With DFT (r2SCAN), we obtain for LaMg4Ge3 (P4/mmm) an elastic constant C33 of 101.4 GPa, an elastic constant C44 of 26.29 GPa, a Poisson's ratio (Hill average) of 0.263, a longitudinal speed of sound in a polycrystal of 4.997 km/s, a transverse speed of sound in a polycrystal of 2.834 km/s and an elastic Debye temperature of 335.4 K.

With r2SCAN+SOC, we obtain for LaCoSi (P4/nmm) a density of states within about 0.2 eV of the Fermi level of 0.455 states/eV per atom, a largest spin moment on one atom of 0.512 μB and a largest orbital moment on one atom, in size of 0.010 μB.

Calculations on Rb2SeCl4IBr (I4mm) with DFT (r2SCAN) yield a formation energy of -1.22 eV/atom.

Calculations on Rb2Sr2AsSb (P4mm) with DFT-PBEsol yield a volume of 41.5 Å³/atom.

Calculations on Mg3Te2S (Cc) (+1.5% biaxial strain in the (001) plane) with DFT-PBEsol yield a lowest optical phonon at the zone centre (negative if imaginary) of 43.72 cm⁻¹, a mean electronic relative permittivity of 5.309 and a long-wavelength refractive index (mean over directions) of 2.304.

With r2SCAN-L, we obtain for BaPdAs (P-6m2) a density of states within about 0.2 eV of the Fermi level of 0.657 states/eV per atom and a mean Fermi velocity of 4.254 10⁵ m/s.

Measurements on unstrained Ga2Se3 (β, Cc) find a band gap of 2.04 eV (77 K, indirect, electroabsorption). Calculations on Ga2Se3 (Imm2) (fixed Ga2S3 cell) with hybrid DFT (HSE06) yield a calculated band gap of 1.86 eV.

Calculations on YScAlN3 (P3m1) (-2% uniaxial strain along [0001]) with PET-OMat-S (machine-learned potential) yield a volume of 11.4 Å³/atom.

Measurements on CuGaI4 (I-4) at ambient pressure find a volume of 35.91 Å³/atom (diffraction). With DFT (r2SCAN), we obtain for CuGaI4 (I-4) (at 2 GPa) a volume of 33.1 Å³/atom.

Calculations on HfZr2GeO8 (Cmm2) with DFT (r2SCAN) yield a static dielectric constant of 37.9.

With PET-OMat-S (machine-learned potential), we obtain for La4CuIn3 (Pmm2) ([010] axis strained uniaxially by +1%) a lowest optical phonon at the zone centre (negative if imaginary) of 21.67 cm⁻¹.

Calculations on SrPdF6 (Fm-3m) with PET-MAD-S 1.6 (machine-learned potential) yield an elastic constant C11 of 130.1 GPa, an elastic constant C12 of 10.66 GPa and an elastic constant C44 of -0.44 GPa.

Calculations on ScNi2B2 (C2/c) (fixed YNi2B2 cell) with DFT (r2SCAN) yield an electron-phonon coupling constant λ of 0.577 and an electrons' mean free path at 300 K of 2.842 nm.

When unstrained SiC (hexagonal or cubic) is measured, the density is 3.217 g/cm³. With DFT (r2SCAN), we obtain for SiC (P4_2/mnm) ((001) biaxial strain, ε = +0.8%) a lattice constant a of 5.330 Å, a lattice constant c of 3.068 Å, a density of 3.056 g/cm³, a mean distance to the nearest neighbour of 1.864 Å, a shortest distance from Si to its first shell of neighbours of 1.864 Å and a longest distance from Si to its first shell of neighbours of 1.916 Å.

With r2SCAN+rVV10, we obtain for V2Fe3Al (P4/mmm) a formation energy of -0.14 eV/atom.

With r2SCAN+D3(BJ), we obtain for Si4C3Ge (P-43m) ((001) biaxial strain, ε = -3%) (remark: doubtful: the k-mesh, or the interpolation on it, may be too coarse) a density of states within about 0.2 eV of the Fermi level of 0.129 states/eV per atom.